Computed values

Calculations on HfZr5Rh4Cu2 (I4mm) ((110) plane strained biaxially by +3%) with DFT-r2SCAN yield a N(E) within ~0.4 eV of E_F of 0.833 states/eV per atom, a strain energy of 10.15 meV/atom and an average in-plane stress (tensile positive) of 3.032 GPa.
Calculations on CdGeTeO6 (P312) with DFT-PBEsol yield a bulk modulus B_0 of 130 GPa.
Measurements on CaZrO3 (Pnma) find a bulk modulus of 154 GPa. With DFT-PBEsol, we obtain for CaZrO3 (calcium zirconium trioxide) (R-3) a bulk modulus B_0 of 136 GPa.
With GW (G0W0@r2SCAN), we obtain for ordered Sc0.6Al0.4N (R-3m) ((0001) plane strained biaxially by +1%) a calculated E_gap of 1.66 eV.
Calculations on TiPd5 (Cmmm) with DFT-HSE06 yield a calculated E_gap of 0.00 eV.
In experiments on MgSe (F-43m), the band gap is 4.0 eV (zincblende). With HSE12, we obtain for B3 magnesium selenide a calculated lowest direct bandgap of 3.954 eV.
With r2SCAN-L, we obtain for Ba4SSe3 (Cmmm) (remark: doubtful: it includes the strain energy of another functional's geometry) an E_form of -2.31 eV/atom.
Calculations on AgCdSn (I4mm) with PBEsol+SOC (remark: doubtful: it includes the strain energy of another functional's geometry) yield an E_form of 0.02 eV/atom.
As measured, unstrained CeO2 (Fm-3m) has a volume of 13.18 Å³/atom (298 K, diffraction). With PET-OMat-S (machine-learned potential), we obtain for fluorite ceric oxide (uniaxially strained by +1.6% along [110]) an atomic volume of 13.7 Å^3/atom.
Calculations on HfMg5 (Cmmm) with PET-MAD-S 1.6 (machine-learned potential) (remark: without LO-TO splitting) yield an ω_max(Γ) of 261 1/cm.
Calculations on WFe2 (Fd-3m) with DFT-r2SCAN yield a net magnetization of 1.65 Bohr magnetons per atom.
With PBEsol+SOC, we obtain for La2MnZnN (P4/mmm) a N(E) within ~0.4 eV of E_F of 0.744 states/eV per atom, a highest spin moment of any atom of 2.846 μB and a maximum on-site orbital magnetic moment (absolute value) of 0.002 μB.
With AM05, we obtain for Li2SiN2 (I4/mmm) (same cell size and shape as Li2CN2) an average electron effective mass of 0.31 m_0.
With DFT-HSE06, we obtain for Y2RuSi (Amm2) a lowest q = 0 optical phonon frequency ν_opt (minus sign if imaginary) of 102.3 1/cm.
Calculations on AgCuCdSiSe4 (I-4) with DFT-PBEsol (remark: doubtful: the gap is so narrow that the bands may be inverted) yield an average electron effective mass of 0.05 m_0.
In the lab, unstrained Ba2LaNbO6 (C2/m) shows a volume of 16.10 Å³/atom (diffraction). Calculations on Ba2LaNbO6 (C2/m) (uniaxially strained by +1% along [010]) with vdW-DF-C09 yield an atomic volume of 16.1 Å^3/atom.
Calculations on Bi2AlGaO6 (Cm) with DFT-HSE06 yield a crystal density of 8.063 g/cm3, a mean nearest-neighbour (NN) spacing of 1.917 Å, a unit cell dimension a of 10.45 Å, a unit-cell parameter b of 5.182 Å, a cell length c of 5.207 Å and an angle between the a and c axes of the conventional cell of 116.9 degrees.
Calculations on Na2HgSe2 (I4/mmm) (-1.6% biaxial strain in the (001) plane) with GLLB-SC yield a calculated E_gap of 2.43 eV.
With DFT-r2SCAN, we obtain for Y2AlGaO4S2 (I4mm) an E_form of -2.83 eV/atom.
With PBE0, we obtain for Na2BaP2 (I4/mmm) a calculated E_gap of 1.35 eV.
With DFT-r2SCAN, we obtain for Au2Cu2SnSb (I4mm) ((001) plane strained biaxially by +2%) (remark: doubtful) a strain energy of 3.683 meV/atom.
Experimentally, NaH2N (Fddd) has a formation enthalpy of -118.8 kJ/mol (298 K). Calculations on NaH2N (P-42_1m) with r2SCAN+D3(BJ) yield an E_form of -0.45 eV/atom.
Calculations on MnFe3Ni2Ge2 (Fmmm) with MACE-MPA-0 (machine-learned potential) yield a transverse elastic wave velocity in the polycrystal of 2.507 km/s and an elastic Debye temperature θ_D of 364.7 K.
With DFT-PBEsol, we obtain for CsCl-type VRu ((110) plane strained biaxially by +1.5%) a N(E) within ~0.2 eV of E_F of 1.655 states/eV per atom, a mean Fermi velocity ⟨v_F⟩ of 2.934 10⁵ m/s, a strain energy of 7.307 meV/atom and an average in-plane stress (tensile positive) of 5.703 GPa.